BiNbO4 in P-1, Sr substituting for Bi (6-fold site), 1 in 4
functional: HSE
calculated maximum gap around the Fermi energy: 2.365 eV
calculated electronic gap between occupied and empty levels: 0.821 eV
cell spin magnetic moment: 1 Bohr magnetons
max. atomic spin moment m_s: 0.196 Bohr magnetons
measured: BiNbO4 (P-1): optical gap = 3.36 eV (at an unstated temperature, by diffuse reflectance, on a polycrystal)